compound; space group; case; functional; remark; result; lab value
zinc manganese germanide (ZnMnGe); P4/nmm; on the lattice of MgMnGe; PET-OMat-S (machine-learned potential); without LO-TO splitting; highest optical phonon frequency at Γ 232 cm-1; -
Ca2Ag2ZrSe4S; Cm; -; DFT (r2SCAN); -; formation energy per atom -1.40 eV atom⁻¹; -
Ti4AlC2O; P-6m2; -; MACE-MPA-0 (machine-learned potential); -; "G_Hill 88.24 GPa; VRH-averaged elastic modulus E 221.0 GPa; elastic stiffness constant C11 290.3 GPa; elastic stiffness constant C12 88.65 GPa; elastic stiffness constant C13 72.50 GPa; elastic stiffness constant C33 291.4 GPa"; -
Ga2Al4P3As3; Pm; -1.5% biaxial strain in the (001) plane; HSE06@PBE; -; computed minimum vertical band gap 1.925 eV; -
V3NbCo2; P4/mmm; -; SevenNet-l3i5 (machine-learned potential); -; lowest zone-centre optic mode frequency (negative when imaginary) 99.00 cm-1; -
YMnC2; Cmcm; spins up-up-down-down; DFT (LDA); -; net magnetization 0.00 Bohr magnetons per atom; -
TiRhCoZn; F-43m; -; hybrid DFT (HSE06); -; "DOS near E_F (about ±0.2 eV) 0.074 states/eV per atom; G_Hill 110.8 GPa; VRH-averaged elastic modulus E 281.6 GPa; elastic stiffness constant C11 328.5 GPa; elastic stiffness constant C12 143.6 GPa; elastic stiffness constant C44 125.0 GPa"; -
MgTaRh2; P4/mmm; -; hybrid DFT (HSE06); doubtful: it relaxed to a cell whose proportions differ from the given one's by over 8%; elastic stiffness constant C44 64.85 GPa; -
C12H36Cl12O6S6Tc3; P-1; at 3 GPa; DD-RSH-CAM; -; net magnetization 0.12 Bohr magnetons per atom; -
indium aluminum gallium antimonide (InAl2Ga2Sb5); Cm; Cm order; hybrid DFT (HSE06); -; average volume per atom 30.0 A^3/atom; -
Bi2Sb2STe5; R3m; -; r2SCAN+D3(BJ); -; hole effective mass m_h* harmonically averaged over directions 0.308 m0; -
V-Fe compound VFe; Imma; -; DFT (PBEsol); -; K_0 193 GPa; VFe (Pm-3m): bulk modulus 176 GPa (ultrasonic pulse-echo)
W-Ta-Co-Ir compound WTaCo3Ir; R3m; -; DFT (PBEsol); -; "D_calc 15.80 g cm⁻³; mean nearest-neighbour distance 2.471 angstrom; lattice parameter a 4.687 angstrom; lattice parameter c 12.16 angstrom; average of the 16 shortest interatomic distances from the W site 2.842 angstrom"; -
Sc-Ru-Pd-Zn compound Sc4RuPd2Zn; R-3m; -; hybrid DFT (HSE06); -; K_0 111 GPa; -
magnesium iridium copper oxide (Mg2IrCuO6); R3; -; DFT (PBEsol); -; average volume per atom 10.2 A^3/atom; -
Mo2SnSe6; Cm; -1.6% biaxial strain in the (001) plane; r2SCAN+D3(BJ); -; average volume per atom 21.9 A^3/atom; -